First-principles data

crystal; symmetry; system; functional; remark; result; lab value
Cu4As6N12O; #217; -; DFT-r2SCAN; -; "a-axis length 8.389 Å; calculated density 4.994 g/cm^3; mean nearest-neighbour (NN) spacing 1.839 Å; distance from nitrogen to the closest atom in its first coordination shell 1.787 Å; longest N bond length in the first coordination shell 2.026 Å"; -
Ba2MgAgAl4; C2/m; -1.6% uniaxial strain along [010]; DFT-r2SCAN; -; "a-axis length 12.88 Å; unit cell dimension b 4.465 Å; lattice parameter c 8.118 Å; calculated density 3.774 g/cm^3; mean nearest-neighbour (NN) spacing 2.899 Å; average strain perpendicular to the loading direction 0.420 %"; -
HfMo3C2N2; #12; -; DFT-r2SCAN; -; "a-axis length 12.45 Å; unit cell dimension b 2.975 Å; lattice parameter c 5.111 Å; calculated density 9.972 g/cm^3; mean nearest-neighbour (NN) spacing 2.186 Å; interaxial angle β in the conventional cell 114.2 °"; -
Ba2YZrO6; #12; +0.75% equibiaxial strain in (010); DFT-r2SCAN; -; "a-axis length 10.60 Å; unit cell dimension b 6.034 Å; lattice parameter c 6.155 Å; calculated density 5.699 g/cm^3; mean nearest-neighbour (NN) spacing 2.247 Å; distance from zirconium to the closest atom in its first coordination shell 2.099 Å"; -
Pt3Ni4Ge4; #156; +2.4% [0001] uniaxial strain; DFT-r2SCAN; -; "a-axis length 3.926 Å; lattice parameter c 11.78 Å; calculated density 11.73 g/cm^3; mean nearest-neighbour (NN) spacing 2.398 Å; distance from platinum to the closest atom in its first coordination shell 2.427 Å; longest Pt bond length in the first coordination shell 2.947 Å"; -
Si2CSn; #25; -; DFT-r2SCAN; doubtful; "a-axis length 3.982 Å; lattice parameter c 7.617 Å; distance from carbon to the closest atom in its first coordination shell 1.924 Å"; -
H-phase Ti2AlC; -; -2% [0001] uniaxial strain; DFT-r2SCAN; -; "a-axis length 3.065 Å; lattice parameter c 13.44 Å; calculated density 4.091 g/cm^3; mean nearest-neighbour (NN) spacing 2.287 Å; distance from aluminum to the closest atom in its first coordination shell 2.845 Å; longest Al bond length in the first coordination shell 3.065 Å"; "unstrained Ti2AlC (211 MAX phase, P63/mmc): density 4.1 g/cm³; unstrained Ti2AlC (Cr2AlC type, P63/mmc): a = 3.04 Å"
BaP3; #14; -; DFT-r2SCAN; -; "a-axis length 6.540 Å; unit cell dimension b 7.824 Å; lattice parameter c 8.207 Å; calculated density 3.770 g/cm^3; mean nearest-neighbour (NN) spacing 2.453 Å; interaxial angle β in the conventional cell 105.0 °"; a = 6.486, b = 7.71, c = 8.172 Å (on the paper's own axes)